Computed values

We ran r2SCAN+U on monoclinic vanadium fluoride V₂F₇ in No. 15 and found that its largest atomic moment is 1.52 μB, its magnetisation is 0.00 T and its lead of parallel spins over the best other order is -2 meV per magnetic atom.
When monoclinic strontium manganese oxide SrMn₄O₈ in No. 14 is calculated with DFT-r2SCAN (remark: the magnetic order is undecided), the largest atomic moment is 3.17 μB, the magnetisation is 0.232 T and the lead of parallel spins over the best other order is -33 meV per magnetic atom.
When cubic TiMnFe₄ intermetallic in No. 216 is calculated with DFT-r2SCAN, the largest atomic moment is 3.64 μB, the magnetisation is 1.71 T, the size of the spin polarisation at Fermi level is 69 % and the lead of parallel spins over the best other order is 137 meV per magnetic atom.
We ran r2SCAN+U on monoclinic CaCrO₅P in No. 15 and found that its largest atomic moment is 2.26 μB, its magnetisation is 0.00 T and its lead of parallel spins over the best other order is -34 meV per magnetic atom.
We ran r2SCAN+U on pyrochlore Lu₂O₇V₂ and found that its largest atomic moment is 0.84 μB, its magnetisation is 0.19 T and its lead of parallel spins over the best other order is 6 meV per magnetic atom. In experiments on it, the ordered moment is 0.97 μB (powder, for V, 5 K, SQUID saturation moment per V) and the saturation moment per atom is 0.169 μB (pyrochlore, 4.2 K).
When cubic FeRh₇ intermetallic in No. 225 is calculated with DFT-r2SCAN, the largest atomic moment is 3.47 μB, the magnetisation is 0.00 T, the size of the spin polarisation at Fermi level is 0.00 % and the lead of parallel spins over the best other order is -81 meV per magnetic atom.
We ran DFT-r2SCAN on FePd15Sn4 in P4/mmm (remark: the magnetic order is undecided) and found that its largest atomic moment is 3.64 μB, its magnetisation is 0.18 T, its size of the spin polarisation at Fermi level is 19 % and its lead of parallel spins over the best other order is 2 meV per magnetic atom.
We ran DFT-r2SCAN on orthorhombic magnesium cobalt boride Mg₂Co₅B₄ in No. 69 (remark: the magnetic order is undecided) and found that its largest atomic moment is 0.56 μB, its magnetisation is 0.09 T, its size of the spin polarisation at Fermi level is 56 % and its lead of parallel spins over the best other order is 0.0 meV per magnetic atom.
We ran DFT-HSE06 on tetragonal lithium iron aluminum oxide Li₄Fe₃AlO₈ in No. 115 and found that its largest atomic moment is 3.99 μB, its magnetisation is 0.00 T and its lead of parallel spins over the best other order is -171 meV per magnetic atom.
We ran DFT-r2SCAN on pyrite-type MnTe₂ and found that its largest atomic moment is 4.40 μB, its magnetisation is 0.00 T, its size of the spin polarisation at Fermi level is 0.00 % and its lead of parallel spins over the best other order is -97 meV per magnetic atom. Experiment gives it an ordered moment of 5 μB (pyrite, for Mn).
We ran DFT-r2SCAN on hexagonal vanadium germanide VGe₂ in No. 180 and found that its largest atomic moment is 0.44 μB, its magnetisation is 0.11 T, its size of the spin polarisation at Fermi level is 34 % and its lead of parallel spins over the best other order is 8 meV per magnetic atom.
When Ba10Gd3Y2Cu15O35 in Pmmm is calculated with DFT-r2SCAN, the largest atomic moment is 6.88 μB, the magnetisation is 0.00 T, the size of the spin polarisation at Fermi level is 0.00 % and the lead of parallel spins over the best other order is -95 meV per magnetic atom.
When tetragonal iron aluminum oxide FeAl₂O₄ in No. 141 is calculated with r2SCAN+U, the largest atomic moment is 3.31 μB, the magnetisation is 0.00 T and the lead of parallel spins over the best other order is -15 meV per magnetic atom.
We ran r2SCAN+U on orthorhombic cobalt platinum oxide CoPt₃O₆ in No. 65 and found that its largest atomic moment is 2.66 μB, its magnetisation is 0.00 T and its lead of parallel spins over the best other order is -4 meV per magnetic atom.
When tetragonal Mn₄FeAl₅ intermetallic in No. 123 is calculated with DFT-r2SCAN, the largest atomic moment is 3.16 μB, the magnetisation is 0.00 T, the size of the spin polarisation at Fermi level is 0.00 % and the lead of parallel spins over the best other order is -39 meV per magnetic atom.
When monoclinic lithium nickel aluminum oxide LiNi₃AlO₅ in No. 8 is calculated with DFT-HSE06, the largest atomic moment is 1.68 μB, the magnetisation is 0.00 T and the lead of parallel spins over the best other order is -76 meV per magnetic atom.
When orthorhombic barium dysprosium nickel oxide BaDy₂NiO₅ in No. 71 is calculated with r2SCAN+U (remark: 4f moments left out), the largest atomic moment is 1.60 μB, the magnetisation is 0.00 T and the lead of parallel spins over the best other order is -58 meV per magnetic atom.
We ran revTPSS on LaMn2P2 in I4/mmm (remark: the magnetic order is undecided) and found that its largest atomic moment is 1.67 μB, its magnetisation is 0.50 T, its size of the spin polarisation at Fermi level is 18 % and its lead of parallel spins over the best other order is 4 meV per magnetic atom.
When orthorhombic calcium nickel oxide CaNi₄O₆ in No. 63 is calculated with DFT-r2SCAN, the largest atomic moment is 1.57 μB, the magnetisation is 0.00 T, the size of the spin polarisation at Fermi level is 0.00 % and the lead of parallel spins over the best other order is -28 meV per magnetic atom.
When trigonal scandium tantalum carbide ScTaC in No. 164 is calculated with DFT-r2SCAN, the largest atomic moment is 0.10 μB, the magnetisation is 0.00 T, the size of the spin polarisation at Fermi level is 0.00 % and the lead of parallel spins over the best other order is -24 meV per magnetic atom.
We ran r2SCAN+U on triclinic Cr₂F₂Li₃O₈P₂ in No. 2 and found that its largest atomic moment is 3.14 μB, its magnetisation is 0.45 T and its lead of parallel spins over the best other order is 1 meV per magnetic atom.
We ran DFT-r2SCAN on monoclinic iron gallium germanide Fe₅GaGe₂ in No. 13 (remark: the magnetic order is undecided) and found that its largest atomic moment is 2.85 μB, its magnetisation is 0.00 T, its size of the spin polarisation at Fermi level is 0.00 % and its lead of parallel spins over the best other order is -2 meV per magnetic atom.
We ran DFT-r2SCAN on orthorhombic calcium cobalt arsenide CaCo₅As₃ in No. 63 and found that its largest atomic moment is 1.31 μB, its magnetisation is 0.00 T, its size of the spin polarisation at Fermi level is 0.00 % and its lead of parallel spins over the best other order is -17 meV per magnetic atom.
We ran DFT-r2SCAN on tetragonal GeSi₂Tb₅ in No. 140 (remark: 4f moments left out; the magnetic order is undecided) and found that its largest atomic moment is 0.18 μB, its magnetisation is 0.08 T, its size of the spin polarisation at Fermi level is 52 % and its lead of parallel spins over the best other order is 2 meV per magnetic atom.
We ran DFT-r2SCAN on cubic magnesium chromium selenide MgCr₂Se₄ in No. 227 and found that its largest atomic moment is 2.95 μB, its magnetisation is 0.45 T and its lead of parallel spins over the best other order is 14 meV per magnetic atom.
We ran DFT-r2SCAN on orthorhombic hafnium iron silicide Hf₃Fe₂Si₃ in No. 63 and found that its largest atomic moment is 1.86 μB, its magnetisation is 0.00 T, its size of the spin polarisation at Fermi level is 0.00 % and its lead of parallel spins over the best other order is -17 meV per magnetic atom.
When monoclinic Ni₂O₇P₂ in No. 12 is calculated with r2SCAN+U, the largest atomic moment is 1.74 μB, the magnetisation is 0.00 T and the lead of parallel spins over the best other order is -4 meV per magnetic atom.
We ran DFT-r2SCAN on trigonal barium iridium oxide Ba₄Ir₂O₉ in No. 164 (remark: the magnetic order is undecided) and found that its largest atomic moment is 0.80 μB, its magnetisation is 0.20 T, its size of the spin polarisation at Fermi level is 100 % and its lead of parallel spins over the best other order is 2 meV per magnetic atom.
We ran DFT-r2SCAN on hexagonal Er₆MnBi₂ intermetallic in No. 189 (remark: 4f moments left out) and found that its largest atomic moment is 3.65 μB, its magnetisation is 0.05 T, its size of the spin polarisation at Fermi level is 14 % and its lead of parallel spins over the best other order is 59 meV per magnetic atom.
We ran r2SCAN+U on triclinic iron titanium oxide Fe₁₁Ti₅O₂₄ in No. 1 and found that its largest atomic moment is 3.92 μB, its magnetisation is 0.56 T and its lead of parallel spins over the best other order is -91 meV per magnetic atom.
We ran r2SCAN+rVV10 on Heusler AlCo₂Nb and found that its largest atomic moment is 1.19 μB, its magnetisation is 0.45 T, its size of the spin polarisation at Fermi level is 100 % and its lead of parallel spins over the best other order is 127 meV per magnetic atom. Experiment gives it an ordered moment of 0.67 μB (for Co) and a saturation moment per atom of 0.338 μB (L2_1).
We ran DFT-r2SCAN on tetragonal BBaCuGdO₅ in No. 100 (remark: the magnetic order is undecided) and found that its largest atomic moment is 6.90 μB, its magnetisation is 0.00 T and its lead of parallel spins over the best other order is -40 meV per magnetic atom.